Calculated properties

compound	space group	system	measured	method	remark	result
monoclinic Se<sub>5</sub>Te	C2	-	-	DFT (LDA)	-	computed smallest direct gap 0.278 eV
WTe<sub>2</sub>	-	2D form, +2% in-plane biaxial strain	-	Stillinger-Weber (force field)	-	energy relative to the unstrained cell 9.167 meV/atom; mean in-plane stress, positive in tension 1.915 N/m
cristobalite SiO<sub>2</sub>	P4<sub>1</sub>2<sub>1</sub>2	-	formation enthalpy -908.3 kJ/mol (298 K)	PW91	doubtful: it includes the strain energy of another functional's geometry	energy of formation -2.74 eV/atom
tetragonal ThGe<sub>2</sub>	I4<sub>1</sub>/amd	(001) biaxial strain, ε = -1.5%	-	SevenNet-0 (machine-learned potential)	-	volume 22.9 Å³/atom
hexagonal BaPtCd	P-6m2	-	-	DFT-PBE	-	lowest optical phonon at the zone centre (negative if imaginary) 44.53 cm⁻¹
monoclinic K<sub>2</sub>La<sub>2</sub>SiC<sub>3</sub>O<sub>12</sub>	Pm	-	-	PBE+D3	-	computed band gap 3.40 eV
tetragonal GaP	P4/mmm	-	GaP (F-43m): volume 20.24 Å³/atom (diffraction)	SCAN	-	volume 16.0 Å³/atom
cubic V<sub>3</sub>Si	-	(001) biaxial strain, ε = +2%	-	PET-OMat-S (machine-learned potential)	-	energy relative to the unstrained cell 6.940 meV/atom; mean in-plane stress, positive in tension 4.314 GPa
SnTiC2	R-3m	at 6 GPa	-	DFT-PBEsol	-	volume 11.3 Å³/atom
tetragonal YPt<sub>2</sub>SnP	P4/nmm	-	-	PET-MAD-S 1.6 (machine-learned potential)	without LO-TO splitting	top optical phonon 302 cm-1
orthorhombic NiCo<sub>3</sub>Si<sub>8</sub>	Cmmm	(010) biaxial strain, ε = +0.8%	-	CHGNet 0.3.0 (machine-learned potential)	-	volume 13.0 Å³/atom
tetragonal FePdNi<sub>6</sub>	P4/mmm	(001) biaxial strain, ε = +3%	-	EAM (force field)	-	energy relative to the unstrained cell 7.762 meV/atom; mean in-plane stress, positive in tension 3.065 GPa
TaNb3S8	P2/m	-0.75% biaxial strain in the (001) plane	-	DFT-PBE	-	density of states within about 0.4 eV of the Fermi level 0.555 states/eV per atom; energy relative to the unstrained cell 1.177 meV/atom; mean in-plane stress, positive in tension -1.268 GPa
orthorhombic Mg<sub>2</sub>Hg<sub>3</sub>Te<sub>5</sub>	Imm2	-	-	PW91	-	mean electron mass 0.05 m_e
cubic WO<sub>3</sub>	-	-	-	DFT-PBE	doubtful: it includes the strain energy of another functional's geometry	energy relative to the P21/c structure 32.33 meV/atom
Sr2BiTaO6	Amm2	-2% biaxial strain in the (010) plane	-	WC	-	computed smallest direct gap 1.990 eV
orthorhombic SnSiO<sub>4</sub>	C222<sub>1</sub>	-	-	HSE06@PBE	-	computed band gap 4.75 eV
orthorhombic HfSi<sub>3</sub>CGe<sub>3</sub>	Pmm2	(100) biaxial strain, ε = -2%	-	DFT-PBEsol	-	lattice constant a 3.928 Å; lattice constant b 7.031 Å; lattice constant c 5.450 Å; density 5.435 g/cm³; mean distance to the nearest neighbour 2.164 Å; shortest distance from Hf to its first shell of neighbours 2.168 Å
monoclinic FePtGe<sub>2</sub>	P2<sub>1</sub>	(001) biaxial strain, ε = -1.2%	-	DFT-PBE	-	volume 14.9 Å³/atom
monoclinic Sc<sub>2</sub>Y<sub>2</sub>Al<sub>3</sub>N<sub>7</sub>	Cm	-	-	PW91	doubtful: it includes the strain energy of another functional's geometry	energy of formation -1.62 eV/atom
orthorhombic Hf<sub>3</sub>ZrN<sub>2</sub>	Amm2	at 5 GPa	-	DFT-r2SCAN	-	volume 15.1 Å³/atom
orthorhombic CuAl<sub>4</sub>	Ccce	-	-	PET-OMat-S (machine-learned potential)	-	lowest optical phonon at the zone centre (negative if imaginary) 64.63 cm⁻¹
Sc2GaN3	P-3m1	-	-	DFT-PBEsol	without LO-TO splitting	top optical phonon 648 cm-1
orthorhombic BaSrZr<sub>2</sub>O<sub>6</sub>	Pmm2	-	-	DFT-PBEsol	-	static permittivity 106.2
Pb2NbTaO6	P4/mmm	-	-	DFT-PBEsol	-	density of states within about 0.2 eV of the Fermi level 0.414 states/eV per atom
tetragonal Fe<sub>2</sub>Co<sub>3</sub>Ag<sub>3</sub>	P4mm	ε_[100] = +1.2%, uniaxial	-	SevenNet-0 (machine-learned potential)	-	volume 13.6 Å³/atom
cubic K<sub>4</sub>Br<sub>3</sub>Cl	Im-3m	-	-	DFT-PBEsol	-	elastic constant C44 6.06 GPa; Poisson's ratio (Hill average) 0.278; longitudinal speed of sound in a polycrystal 3.268 km/s; transverse speed of sound in a polycrystal 1.814 km/s; elastic Debye temperature 194.8 K
Ge3Si5	Cmm2	-1.6% uniaxial strain along [010]	-	GFN1-xTB (tight binding)	-	volume 22.6 Å³/atom
rhombohedral In<sub>3</sub>AlO<sub>6</sub>	R3	-	-	DFT (LDA)	doubtful: it includes the strain energy of another functional's geometry	energy of formation -2.20 eV/atom
hexagonal MnSe	P6<sub>3</sub>/mmc	-	MnSe (cubic, Fm-3m): formation enthalpy -155.6 kJ/mol (298 K)	DFT-PBEsol	doubtful	energy of formation -0.34 eV/atom
AsSbSeTe<sub>2</sub>	-	2D form	-	DFT-PBEsol	doubtful	ionization energy 4.85 eV
rhombohedral CePbAl<sub>2</sub>O<sub>6</sub>	R32	(0001) biaxial strain, ε = -1.2%	-	SevenNet-l3i5 (machine-learned potential)	-	energy relative to the unstrained cell 4.013 meV/atom; mean in-plane stress, positive in tension -4.911 GPa